Compound & Space group & System & Theory & Remark & Result & measured \\
\hline
CSi5 & P3m1 & - & PET-OMat-S (machine-learned potential) & - & heat of formation 0.26 eV/atom & - \\
SnGeSi4O12 & C2 & at 8 GPa & HSE06@PBE & - & calculated band-gap energy 5.70 eV & - \\
orthorhombic TiLaO3 & - & - & DFT-PBEsol & - & crystal density 6.473 g cm⁻³; average distance from each atom to its closest neighbor 2.087 Å; length of lattice vector a 5.585 Å; lattice constant b 7.826 Å; c lattice constant 5.511 Å; average distance from the Ti site to its 6 nearest neighbors 1.998 Å & a = 5.607, b = 7.918, c = 5.625 Å (orthorhombic GdFeO3-type perovskite, 298 K, Pnma setting, diffraction, on the paper's own axes) \\
NiCu3 & P4/mmm & - & DFT-PBEsol & - & near-Fermi-level density of states (DOS, window half-width ≈ 0.2 eV) 0.562 states/eV per atom; mean Fermi speed 4.987 10⁵ m/s & - \\
TlHgGd & P63/mmc & - & DFT (r2SCAN) & doubtful: it includes the strain energy of another functional's geometry & heat of formation -0.37 eV/atom & - \\
Al4Ni3 & C2/m & -1.2% biaxial strain in the (100) plane & DFT-PBEsol & - & volume per atom 13.9 Å³/atom & - \\
ScLaO3 & I4/mcm & - & hybrid DFT (HSE06) & - & calculated minimum direct band gap 4.715 eV & ScLaO3 (Pnma): band gap = 6.0 eV (onset of optical conductivity) \\
ordered W0.75Mo0.25O3 & P4 & - & DFT-PBE & - & volume per atom 14.2 Å³/atom & - \\
Tl2O & - & ultrathin sheet & WC & - & average two-dimensional elastic modulus E_2D 30.43 N/m & - \\
BiPF10 & P-1 & - & PBE0@PBE & - & calculated minimum direct band gap 4.804 eV & - \\
ordered ZnGe0.5Si0.5N2 & Pc & -1.5% biaxial strain in the (010) plane & DFT (LDA) & - & calculated band-gap energy 2.90 eV & - \\
Cu3AgO2 & R-3m & - & DFT-PBEsol & without LO-TO splitting & top zone-centre optical mode 626 cm⁻¹ & - \\
AlHf3C2 MAX phase & - & - & MACE-MPA-0 (machine-learned potential) & - & modulus of rigidity (Hill average) 117.3 GPa; Hill-averaged Young's modulus 288.1 GPa; elastic stiffness constant C11 348.2 GPa; elastic stiffness constant C12 96.17 GPa; elastic stiffness constant C13 95.58 GPa; elastic stiffness constant C33 316.3 GPa & - \\
monoclinic ferroelectric SnPS3 & - & - & hybrid DFT (HSE06) & - & calculated minimum direct band gap 2.767 eV & - \\
Pb4Sn4C5Ge3 & P3m1 & - & rev-vdW-DF2 & - & crystal density 7.521 g cm⁻³; average distance from each atom to its closest neighbor 2.434 Å; length of lattice vector a 3.603 Å; c lattice constant 31.07 Å; Pb-site bond distance averaged over the first neighbor shell 2.268 Å & - \\
PbSi4C7 & P-6 & at 2 GPa & HSE06@PBE & - & calculated minimum direct band gap 0.795 eV & - \\
Co9Fe2Mn & P4/mmm & - & MACE-MPA-0 (machine-learned potential) & - & volume per atom 11.3 Å³/atom & - \\
GaB3N2P2 & P3m1 & - & DFT (LDA) & - & heat of formation 0.04 eV/atom & - \\
NbW2VS8 & Pmm2 & +1.5% biaxial strain in the (010) plane & PBE+D3(BJ) & doubtful & near-Fermi-level density of states (DOS, window half-width ≈ 0.4 eV) 0.436 states/eV per atom; spin polarisation near the Fermi level -3.88 %; maximum atom-resolved spin moment 0.215 μB & - \\
spinel GeFe2O4 & - & - & DFT-PBEsol & - & near-Fermi-level density of states (DOS, window half-width ≈ 0.4 eV) 0.459 states/eV per atom; spin polarisation near the Fermi level -98.92 %; maximum atom-resolved spin moment 3.560 μB & ordered moment = 3 μB (for Fe, give or take 0.1, in a non-coplanar order with six propagation vectors, by neutron diffraction, on a single crystal) \\
HfGeSi2O8 & Pmm2 & on the lattice of HfGeTi2O8 & r²SCAN+rVV10 & - & calculated minimum direct band gap 2.646 eV & - \\
orthorhombic MgSiN2 & Pna21 & - & DFT (r2SCAN) & doubtful: it includes the strain energy of another functional's geometry & heat of formation -1.42 eV/atom & - \\
Ga2SeS & - & sheet, -1% biaxial strain in its plane & DFT-PBEsol & doubtful & IP 6.16 eV & - \\
SnTiSrBaO6 & Pmm2 & - & MACE-MPA-0 (machine-learned potential) & without LO-TO splitting & top zone-centre optical mode 710 cm⁻¹ & - \\